Task: estimate the PBE result for ordered Sn0.5Si1.5GeC (space group No. 156).
Answer: density of states N(E) averaged over approximately E_F ± 0.2 eV 0.084 states/eV per atom

Task: estimate the r2SCAN result for AuGa3 (space group No. 38) (biaxial ε_∥ = +4.5%, (001) plane).
Answer: density of states N(E) averaged over approximately E_F ± 0.2 eV 0.353 states/eV per atom

Task: estimate the PBE result for B2 FeCo (space group No. 221).
Answer: density of states N(E) averaged over approximately E_F ± 0.2 eV 0.721 states/eV per atom, average Fermi velocity 3.846 10⁵ m/s, near-E_F spin polarization -57.53 % and maximum atom-resolved spin moment 2.780 μB
When it is measured, the ordered moment is 3 μB (CuZn type, for Fe, ordered state).

Q: What does PBEsol give for TiNb (space group P3m1)?
A: The density of states N(E) averaged over approximately E_F ± 0.2 eV is 1.406 states/eV per atom.

Task: estimate the PBE result for bcc sodium.
Answer: density of states N(E) averaged over approximately E_F ± 0.2 eV 0.459 states/eV per atom, average Fermi velocity 10.71 10⁵ m/s, G_H 2.71 GPa, polycrystalline Young's modulus (Hill) 7.31 GPa, C11 8.86 GPa and C12 7.51 GPa
When it is measured, the shear modulus is 2.53 GPa (bcc, 298 K), the Young's modulus is 6.8 GPa (bcc), the C11 is 7.69 GPa (bcc, single crystal, 299 K) and the C12 is 6.22 GPa (bcc, single crystal).

Task: estimate the r2SCAN result for face-centered cubic gold.
Answer: density of states N(E) averaged over approximately E_F ± 0.2 eV 0.272 states/eV per atom, average Fermi velocity 14.20 10⁵ m/s, G_H 20.03 GPa, polycrystalline Young's modulus (Hill) 57.59 GPa, C11 169.6 GPa and C12 146.3 GPa
In experiments on it, the shear modulus is 28 GPa (hard), the Young's modulus is 79 GPa, the C11 is 186 GPa (single crystal, 298 K, adiabatic) and the C12 is 157 GPa (single crystal, 298 K, adiabatic).

Q: What does PBE give for Ti3CN2 (space group No. 164)?
A: The density of states N(E) averaged over approximately E_F ± 0.2 eV is 0.391 states/eV per atom.

Task: estimate the LDA result for TiWRu2N2 (space group No. 99).
Answer: density of states N(E) averaged over approximately E_F ± 0.2 eV 0.702 states/eV per atom

Task: estimate the PBE result for Ni2AgSn (space group No. 225) (biaxial ε_∥ = +3.6%, (110) plane).
Answer: density of states N(E) averaged over approximately E_F ± 0.2 eV 0.576 states/eV per atom and average Fermi velocity 6.042 10⁵ m/s

Task: estimate the PBEsol+SOC result for AgSn2 (space group No. 225) (remark: doubtful).
Answer: density of states N(E) averaged over approximately E_F ± 0.2 eV 0.574 states/eV per atom and average Fermi velocity 9.540 10⁵ m/s

Task: estimate the optB88-vdW result for rock-salt HfN (space group Fm-3m) (+1.2% biaxial strain in the (001) plane).
Answer: density of states N(E) averaged over approximately E_F ± 0.2 eV 0.306 states/eV per atom, average Fermi velocity 10.84 10⁵ m/s, elastic strain energy 6.658 meV per atom and mean in-plane stress (negative in compression) 7.436 GPa

Task: estimate the vdW-DF-cx result for IrCo2Ag (space group No. 123).
Answer: density of states N(E) averaged over approximately E_F ± 0.2 eV 1.331 states/eV per atom, average Fermi velocity 2.883 10⁵ m/s, near-E_F spin polarization -58.91 % and maximum atom-resolved spin moment 1.765 μB

Task: estimate the r2SCAN result for alpha-titanium (space group No. 194).
Answer: density of states N(E) averaged over approximately E_F ± 0.2 eV 0.900 states/eV per atom and average Fermi velocity 3.167 10⁵ m/s

Q: What does PBE give for a freestanding sheet of MoSnS4?
A: The density of states N(E) averaged over approximately E_F ± 0.2 eV is 0.383 states/eV per atom.

Task: estimate the r2SCAN result for WRuCuAl (space group No. 47) (at 2.5 GPa).
Answer: density of states N(E) averaged over approximately E_F ± 0.2 eV 0.410 states/eV per atom and average Fermi velocity 5.565 10⁵ m/s

Q: What does PBE give for CuZnS2 (space group Pmc21) (-2.25% uniaxial strain along [100], other dimensions held)?
A: The density of states N(E) averaged over approximately E_F ± 0.2 eV is 0.625 states/eV per atom, the elastic strain energy is 3.286 meV per atom and the σ (uniaxial, tension positive) is -2.413 GPa.